Calculated properties

According to r2SCAN0, ScLiSTe (space group Pmm2) (remark: doubtful: the step to a band edge, which was taken from another method's bands, may not hold here) has a calculated smallest direct gap of 1.713 eV. According to LDA (VWN), MoWS4 (space group P-6m2) (-0.5% biaxial strain in the (0001) plane) has a calculated band gap of 0.75 eV. In experiments on unstrained MoWS4 (alloy, P63/mmc), the band gap is 1.4 eV (photoluminescence at ambient conditions). According to MACE-MPA-0 (machine-learned potential), Cr2Mo2CN3 (space group P-6m2) (ordered P-6m2 structure with 20% unlike-atom pairs) has a volume of 9.3 Å³/atom. At the rev-vdW-DF2 level, ordered Zr0.5Ti0.5SSe (space group P-3m1) (remark: doubtful: it includes the strain energy of another functional's geometry) shows a formation energy of -1.44 eV/atom. According to MACE-MPA-0 (machine-learned potential), ordered HgS0.5Se0.5 (space group P3m1) (-1.2% (0001) biaxial strain) has a lowest optical phonon at the zone centre (negative if imaginary) of 23.13 cm⁻¹. According to PBE, Al3AsSb2 (space group I-4m2) has a mean electron effective mass of 0.13 m_e. According to PBE0@PBE, indium gallium sulfide (InGaS3) (space group C2/m) (+1% (100) biaxial strain) has a calculated band gap of 2.17 eV. As measured, unstrained InGaS3 (P61) has a band gap of 2.73 eV (imaging spectroscopic ellipsometry). At the GFN1-xTB (tight binding) level, Ge3Si5 (space group Cm) shows a volume of 23.8 Å³/atom. According to PBE, titanium platinum nickel silicide (TiPt2NiSi4) (space group Pm) (+2.4% (010) biaxial strain) has a density of states within about 0.2 eV of the Fermi level of 0.641 states/eV per atom, an energy relative to the unstrained cell of 8.489 meV/atom and a mean in-plane stress, positive in tension of 3.274 GPa. At the PBE level, Si6GeC5 (space group P31m) (-2% (0001) biaxial strain) shows a hole mass (harmonic mean over directions) of 0.551 m_e and a mean in-plane stress, positive in tension of -10.05 GPa. At the PBEsol level, ordered Zr0.5Ti0.5Si (space group Pmc2_1) (+1% [001] uniaxial strain) shows a volume of 16.1 Å³/atom. According to PBEsol, silver chromium disulfide (AgCrS2) (space group R3m) has a volume of 17.4 Å³/atom. In experiments on it, the volume is 18.11 Å³/atom (diffraction).